First-principles data

CuMo2SbO8 [C2/c]; DFT (r2SCAN); cell volume per atom: 12 A^3/atom; vs measured: volume = 12.21 Å³/atom (diffraction)
Mg2ZnP3H3 [C2, No. 5]; hybrid DFT (HSE06); cell volume per atom: 18 A^3/atom
RhBO3 [P-62c, No. 190]; DFT (r2SCAN); cell volume per atom: 10 A^3/atom
ordered Cd0.5Zn0.5F2 [I4_1/a, No. 88]; DFT (r2SCAN); cell volume per atom: 12 A^3/atom
K2CuVSe4 [Fddd, No. 70]; r2SCAN+rVV10; cell volume per atom: 27 A^3/atom; vs measured: volume = 27.39 Å³/atom (293 K, diffraction)
Sc2GeS4 [Fd-3m, No. 227]; DFT (r2SCAN); cell volume per atom: 22 A^3/atom
PdIn14Ge6S28 [P-1, No. 2]; r2SCANh; cell volume per atom: 23 A^3/atom
K2TaNbTe4 [P-6m2]; r2SCAN+rVV10; cell volume per atom: 28 A^3/atom
NiAuSn8 [C222, No. 21]; DFT (r2SCAN); cell volume per atom: 24 A^3/atom
BaSn2Bi [R-3m, No. 166]; r2SCAN+rVV10; cell volume per atom: 32 A^3/atom
chalcopyrite ZnGeP2 [I-42d]; HSE06+D3; cell volume per atom: 19 A^3/atom; vs measured: volume = 20.05 Å³/atom (diffraction)
Cu9Sn8Bi3 [R-3m]; r2SCAN+rVV10; cell volume per atom: 20 A^3/atom